ordered Hg0.25Zn0.75S [P3m1] was studied in Stillinger-Weber (force field), where its volume equals 21 Å³ per atom.
A (110)-oriented surface of zinc blende gallium(III) arsenide [F-43m] (12.1 Å film) was studied in HSE06@PBE, where its ionization energy equals 5.3 eV. In experiments on it, the ionisation energy is 5.5 eV (zinc blende, single crystal, (110) face, cleaved in UHV).
LaY3Ta2Nb2O16 [C2] was studied in DFT-PBEsol, where its formation energy from the elements equals -3.3 eV atom⁻¹.
Within revPBE, NbWO4 [F222] is found to have a volume of 12 Å³ per atom.
Within DFT-PBE, a Se_{Cl} center in rock salt silver(I) chloride [Fm-3m] (1 in 16) is found to have a substitution energy E_sub of 1.2 eV.
Within SevenNet-l3i5 (machine-learned potential), Zr3CuAu3Pb2 [P-62m] (remark: doubtful: it relaxed to a cell whose proportions differ from the given one's by over 8%) is found to have a formation energy referenced to the P-62m phases of Zr3Cu4Pb2 and Zr3Au4Pb2 of -23.93 meV atom⁻¹.
Within HSE06@PBE, a (010)-oriented surface of hafnium orthosilicate [Cmmm] (6.6 Å film) is found to have a calculated band-gap energy of 4.0 eV. In experiments on bulk HfSiO4 (amorphous), the band gap is 6.0 eV.
Within PBE+D3, a (010)-oriented surface of ordered Ge0.5Si0.5O2 [Cmmm] (9.3 Å film) is found to have a calculated minimum direct band gap of 1.858 eV.
ordered W0.5Mo0.5Te2 [Pmma] was studied in DFT (LDA), where its volume equals 24 Å³ per atom.
A (110)-oriented surface of Heusler TiCo2Sn [Fm-3m] (8.6 Å film) was studied in DFT-PBE, where its magnetization M equals 0.2 μB/atom.
Within DFT-HSE06, a (100)-oriented surface of Al3Sb2P [Cmc2_1] (12.5 Å film) is found to have a calculated band-gap energy of 1.8 eV.
Within DFT-PBE, a (010)-oriented surface of platinum(IV) fluoride [Fdd2] (9.6 Å film) is found to have a mean nearest-neighbour distance of 1.902 angstrom, a slab thickness between the outermost nuclei of 10.09 angstrom and a minimum atomic pair distance r_min of 1.860 angstrom.
ordered Sn0.5Ge0.25Si0.25 [P3m1] was studied in PET-OMat-S (machine-learned potential), where its VRH shear modulus G equals 20.43 GPa, its Hill-averaged Young's modulus equals 53.08 GPa, its elastic stiffness constant C11 equals 66.56 GPa, its elastic stiffness constant C12 equals 27.76 GPa, its elastic stiffness constant C13 equals 31.15 GPa and its elastic stiffness constant C33 equals 87.21 GPa.
Within PBE+D3(BJ), a (010)-oriented surface of Si2GeN4 [P2_1/m] (7.4 Å film) is found to have a calculated minimum direct band gap of 1.107 eV.
Within DFT (LDA), a (11-20)-oriented surface of ordered In0.5Ga0.5N [P3m1] (5.0 Å film) (remark: doubtful: it includes the strain energy of another functional's geometry) is found to have a γ_surf of 1.7 J m⁻².
A W_{Ta} center in ferroelectric lithium metatantalate [R3c] (1 in 8) was studied in DFT-PBE, where its substitution energy E_sub equals 3.4 eV.
Within DFT-r2SCAN, BaCdSbF [P4/nmm] is found to have a volume of 26 Å³ per atom. In the lab, it shows a volume of 25.53 Å³/atom (200 K, diffraction).
Within DFT-r2SCAN, the (11-20) surface of MgGeN2 [R3m] (9.6 Å film) is found to have an EA of 4.0 eV.
Within DFT-PBEsol, LiAgTa2O6 [R32] is found to have a polycrystalline shear wave velocity of 2.945 km/s and a Debye temperature from elastic wave velocities of 435.7 K.
Within DFT-PBE, the (001) surface of BaSiN2 [Cmce] (7.6 Å film) is found to have an EA of 1.2 eV.
Within DFT-PBEsol, a thin (110)-oriented layer of CaLaCd2 (about 11 Å thick) is found to have a workfunction of 3.2 eV.
A neutral V_{In} center (site 4 of 4) in In7As6Sb [I-4m2] (28-atom cell, from the pure elements) was studied in SevenNet-l3i5 (machine-learned potential), where its energy of formation equals 1.5 eV.
Within DFT-r2SCAN, a (100)-oriented surface of In2NAs [Pmn2_1] (7.8 Å film) is found to have an EA of 4.3 eV.
A Ge_{N} center (next to 4 Ga) in Ga2AlN3 [I-4m2] (1 in 15) was studied in DFT-PBEsol, where its total spin moment per cell equals 0.998 μB and its maximum local spin moment equals 0.245 μB.